DFT results

When antiferrodistortive STO is calculated with DFT (r2SCAN), the conduction-band effective mass is 0.62 mₑ. Measurements on SrTiO3 (I4/mcm) find an electron mass of 1.5 m_e (single crystal, quantum oscillations).
We ran DFT (r2SCAN) on the (010) potassium cyanide surface [Cc] (8.7 Å film) and found that its theoretical band-gap energy is 5.78 eV.